Calculated properties

[HSE06] barium iron tantalate in P4/mmm (remark: not the ground state): net spin moment = 0.50 μ_B/atom
[PBEsol] intermetallic Ru2CoPtAl4 in P4/mmm, (110) face, thickness t = 4.2 Å: net spin moment = 0.16 μ_B/atom
[PBE] cubic perovskite barium ruthenate in Pm-3m: net spin moment = 0.40 μ_B/atom [lab value: saturation moment per atom 0.16 μB (3C cubic perovskite)]
[PBEsol] D022 vanadium trialuminide, (100) face, thickness t = 3.8 Å: net spin moment = 0.40 μ_B/atom
[PBEsol] intermetallic CoPd in P6_3/mmc, (10-10) face, thickness t = 4.6 Å: net spin moment = 1.14 μ_B/atom
[PBE] intermetallic FeNi2 in I4/mmm: net spin moment = 1.27 μ_B/atom [lab value: FeNi2 (alloy, Fm-3m): saturation moment per atom 1.444 μB (2 K, SQUID)]
[PBE] MnFe6 in C2/m, (001) surface, 5.6 Å film: net spin moment = 2.40 μ_B/atom
[PBE] intermetallic MnFe2CoNi2 in P2/m: net spin moment = 1.97 μ_B/atom
[PBE] Mn2AlSb, (100) film, about 10 Å thick (on the ordered crystal's own axes), with Bi for the outermost Sb: net spin moment = 1.35 μ_B/atom
[r²SCAN] intermetallic Co3Ru in Pm-3m: net spin moment = 1.74 μ_B/atom
[PBE] intermetallic Fe3Co2Ni in P-3m1, (11-20) face, thickness t = 6.0 Å: net spin moment = 2.14 μ_B/atom
[SCAN] HfTiV2O8 (hafnium titanium vanadium oxide) in P1: net spin moment = 0.17 μ_B/atom
[PBEsol] intermetallic PtNi2 in Immm, (001) face, thickness t = 11.6 Å: net spin moment = 0.58 μ_B/atom
[r²SCAN] FeCoPd2 in Pmmm, (110) surface, 4.4 Å film: net spin moment = 1.53 μ_B/atom
[HSE06] TiRuO4 (titanium ruthenium oxide) in Cmmm, (100) face, thickness t = 6.5 Å: net spin moment = 0.33 μ_B/atom
[PBEsol] intermetallic CoCu in P-6m2, (11-20) face, thickness t = 4.9 Å: net spin moment = 0.90 μ_B/atom